{"compound": "Nb4Cu3Rh", "space_group": "Pmmm", "method": "r2SCAN+rVV10", "formation energy [eV per atom]": -0.07}
{"compound": "PbMoF6", "space_group": "R-3m", "method": "DFT-PBEsol", "formation energy [eV per atom]": -2.36}
{"compound": "Al2Ga5N4As3", "space_group": "Imm2", "method": "r2SCAN+rVV10", "formation energy [eV per atom]": -0.43}
{"compound": "AlGa3Te3Se", "space_group": "Cm", "system": "+1% biaxial strain in the (001) plane", "method": "r2SCAN+D3(BJ)", "energy relative to the unstrained cell [meV/atom]": 1.747, "mean in-plane stress, positive in tension [GPa]": 1.010}
{"compound": "TiAsSe4", "space_group": "P2/m", "method": "r2SCAN+D3(BJ)", "reflectance at 589 nm [%]": 35.98, "refractive index at 589 nm": 2.924, "extinction coefficient at 589 nm": 1.695, "refractive index at 193 nm": 0.686, "extinction coefficient at 193 nm": 2.155}
{"compound": "HgCd3Se4", "space_group": "R3m", "system": "on the lattice of HgCd3S4", "method": "DFT-HSE06", "mean distance to the nearest neighbour [Å]": 2.554, "mean distance from the Se site to its 4 nearest neighbours [Å]": 2.556}
{"compound": "BTe3O3F15", "space_group": "P63/m", "system": "-3% biaxial strain in the (0001) plane", "method": "PBEsol+D3(BJ)", "electron effective mass [electron masses]": 1.48}
{"compound": "Pt5CuP", "space_group": "P4/mmm", "system": "in the Pt5AgP lattice", "method": "DFT-r2SCAN", "bulk modulus [GPa]": 185}
{"compound": "CaMgOS", "space_group": "P6_3mc", "method": "MACE-MPA-0 (machine-learned potential)", "remark": "without LO-TO splitting", "highest zone-center phonon [cm⁻¹]": 651}
{"compound": "Li4CuBr5", "space_group": "R3m", "method": "SCAN", "remark": "doubtful: it includes the strain energy of another functional's geometry", "formation energy [eV per atom]": -1.55}
{"compound": "half-Heusler HfPtPb", "method": "DFT-HSE06", "remark": "doubtful: two programs disagree under PBEsol", "computed smallest direct gap [eV]": 1.605}
{"compound": "RbAgF3", "space_group": "I4/mcm", "method": "WC", "density of states within about 0.4 eV of the Fermi level [states/eV per atom]": 0.265}
{"compound": "WN2", "space_group": "R-3m", "method": "DFT-HSE06", "bulk modulus [GPa]": 358}
{"compound": "ordered KCaAs0.25P0.75", "space_group": "P-1", "method": "PET-OMat-S (machine-learned potential)", "formation energy [eV per atom]": -0.81}
{"compound": "Ca2AlTaO6", "space_group": "Fm-3m", "system": "in the Sr2AlTaO6 lattice", "method": "DFT-HSE06", "computed band gap [eV]": 5.13}
{"compound": "PbH3Br", "space_group": "Cmc2_1", "method": "DFT (LDA)", "remark": "doubtful", "hole mass (harmonic mean over directions) [m_e]": 0.799}
{"compound": "CoSi2", "space_group": "P6/mmm", "method": "PET-OMat-S (machine-learned potential)", "volume [Å³ per atom]": 12.8, "observed": "CoSi2 (Fm-3m): volume = 12.87 Å³/atom (diffraction)"}
{"compound": "CsY2F7", "space_group": "Cmmm", "method": "DFT (LDA)", "formation energy [eV per atom]": -4.15}
{"compound": "Ni2MnFe", "space_group": "Pmmm", "method": "mBEEF", "remark": "doubtful: it includes the strain energy of another functional's geometry", "formation energy [eV per atom]": -0.08}
{"compound": "ordered Ta0.25Nb0.75Pt2", "space_group": "Immm", "method": "AM05", "remark": "doubtful: it includes the strain energy of another functional's geometry", "formation energy [eV per atom]": -0.68}
{"compound": "Sr2ZrPbO6", "space_group": "I4/m", "method": "TM", "remark": "doubtful: it includes the strain energy of another functional's geometry", "formation energy [eV per atom]": -2.63}
{"compound": "BaMg2Ni3", "space_group": "P4/mmm", "method": "DFT-HSE06", "volume [Å³ per atom]": 17.5}
{"compound": "Mo2VCr2N5", "space_group": "R3m", "method": "DFT-PBEsol", "remark": "doubtful", "volume [Å³ per atom]": 9.1}
{"compound": "BaPd5", "space_group": "F-43m", "method": "PET-OMat-S (machine-learned potential)", "elastic constant C11 [GPa]": 118.2, "elastic constant C12 [GPa]": 80.42, "elastic constant C44 [GPa]": -53.27}